hexagonal SrPdO$_{3}$ (#186); SevenNet-0 (machine-learned potential); elastic constant C$_{11}$: 86.80 GPa; elastic constant C$_{12}$: 32.61 GPa; elastic constant C$_{13}$: 17.18 GPa; elastic constant C$_{33}$: 82.42 GPa; elastic constant C$_{44}$: -3.37 GPa
orthorhombic Pb$_{3}$Se$_{4}$ (#55); mTASK; calculated E$_{g}$: 0.0 eV
rhombohedral GdAlO$_{3}$ (#167); PBEsol; maximum local spin moment: 6.866 μB; vs expt.: GdAlO3 (Pnma): ordered moment = 6.1 μB (for Gd, below 0.83 of the Néel temperature, neutron diffraction)
tetragonal CoRuAu$_{2}$ (#119); PBEsol; volume per atom: 15 Å³/atom
NiB (Cmcm); CHGNet 0.3.0 (machine-learned potential); volume per atom: 8 Å³/atom; vs expt.: volume = 8.02 Å³/atom (diffraction)
ilmenite-type LiNbO3 (R-3), +1% biaxial strain in the (0001) plane; r2SCAN; a: 5.261 Å; c: 14.18 Å; mass per unit volume: 4.333 g/cm^3; avg. NN distance r$_{NN}$: 1.945 Å; shortest Li–neighbor distance in the first coordination shell: 2.170 Å; longest Li bond length in the first coordination shell: 2.263 Å; vs expt.: unstrained LiNbO3 (R-3): a = 5.212, c = 14.356 Å (powder, Powder X-ray Rietveld refinement); unstrained LiNbO3 (R3c): density = 4.64 g/cm³ (298 K)
orthorhombic SrMgPdGe$_{2}$ (#22); r2SCAN; DOS near E$_{F}$ (about ±0.4 eV): 0.370 states/eV per atom
hexagonal CsZnP (#187); LAK; volume per atom: 29 Å³/atom
BaBO3 (P1); PBEsol; Θ$_{D}$ (elastic): 287.8 K
HfPt3Zr4N2 (Fmmm); HSE06; minimum optical phonon frequency ω$_{min}$ at the Γ point (imaginary modes negative): -326.7 cm⁻¹
hexagonal Ti$_{4}$GeC$_{2}$P (#187); rev-vdW-DF2 (remark: doubtful: the average over energy may be far from the value at the Fermi level itself, and can even change the other way); DOS near E$_{F}$ (about ±0.2 eV): 0.400 states/eV per atom
tetragonal Pt$_{2}$AuCu (#123); MACE-MPA-0 (machine-learned potential); minimum optical phonon frequency ω$_{min}$ at the Γ point (imaginary modes negative): 69.02 cm⁻¹
BaPAs (P21/m); rev-vdW-DF2; volume per atom: 28 Å³/atom
orthorhombic ScSn$_{2}$NbO$_{6}$ (#38); PBEsol; bulk elastic modulus: 101 GPa
In3Al2As5 (R3m), +3% uniaxial strain along [0001]; LDA; calculated E$_{g}$: 0.0 eV
cubic YAlF$_{6}$ (#225), +3% biaxial (001) strain at constant perpendicular cell length; BLYP; E$_{strain}$: 20.34 meV per atom; average in-plane stress (tensile positive): 6.102 GPa
monoclinic Hf$_{3}$TaSe$_{6}$Te$_{2}$ (#10); r²SCAN+rVV10; a: 6.468 Å; unit cell dimension b: 3.721 Å; c: 12.86 Å; mass per unit volume: 7.754 g/cm^3; avg. NN distance r$_{NN}$: 2.676 Å; conventional unit-cell parameter β: 90.44 degrees
tetragonal MgSn$_{2}$S$_{2}$Se (#139); LDA; harmonic mean of the directional hole effective masses: 0.165 mₑ; median ħω of optical transitions: 2.681 eV
trigonal NiCu$_{3}$Ga$_{2}$ (#164); PBEsol+DMFT; maximum PM-phase persistent d-shell moment: 0.272 μB; max. instantaneous d moment: 1.025 μB; quasi-particle mass in units of the bare band mass: 1.631
tetragonal TiRuPdGa (#119), at the lattice parameters of ZrRuPdGa; rSCAN; calculated E$_{g}$: 0.0 eV
Sr2IrGe (R3m), on the lattice of Sr2NiGe; LDA; DOS near E$_{F}$ (about ±0.2 eV): 0.870 states/eV per atom; mean Fermi speed: 3.428 10⁵ m/s
MgNbVO2F8 (Cm); BEEF-vdW; formation enthalpy: -3.1 eV atom⁻¹
trigonal KNaTeBr$_{6}$ (#149); r2SCAN; volume per atom: 37 Å³/atom
orthorhombic Au$_{2}$MgSiS$_{4}$ (#31); r2SCAN; minimum optical phonon frequency ω$_{min}$ at the Γ point (imaginary modes negative): 25.16 cm⁻¹; average high-frequency dielectric constant: 6.065; polarization-averaged long-wavelength refractive index: 2.463
InAl4N3As2 (I-4m2); HSE06; calculated E$_{g}$: 0.0 eV
monoclinic AgPbBr$_{3}$ (#6), biaxially strained by -1.2% in the (001) plane; r2SCAN; minimum optical phonon frequency ω$_{min}$ at the Γ point (imaginary modes negative): 18.33 cm⁻¹; average high-frequency dielectric constant: 4.107; polarization-averaged long-wavelength refractive index: 2.027
NiSi2 (Fm-3m), +2.25% biaxial strain in the (110) plane, other dimensions held; HSE06 (remark: without LO-TO splitting); highest-frequency Γ mode without LO–TO splitting: 319 cm⁻¹
monoclinic Ga$_{2}$Al$_{3}$As$_{5}$ (#8), under 2 GPa; LDA; volume per atom: 22 Å³/atom
rhombohedral Hg$_{2}$Cu$_{3}$S$_{3}$Te$_{2}$ (#160); HSE06; formation enthalpy: -0.1 eV atom⁻¹
TiVGaAl (Pmmm); MACE-MPA-0 (machine-learned potential); formation enthalpy: -0.3 eV atom⁻¹
cubic TiRuRhIn (#216); PBEsol; volume per atom: 15 Å³/atom
monoclinic ScGa$_{2}$Zr$_{3}$N$_{6}$ (#12); r2SCAN; DOS near E$_{F}$ (about ±0.4 eV): 0.253 states/eV per atom; highest zone-center phonon frequency of the computed cell: 596.4 cm⁻¹; ΔH$_{mix}$ relative to ScZrN$_{2}$ (P4/mmm) and GaZrN$_{2}$ (P4/mmm): 19.27 meV per atom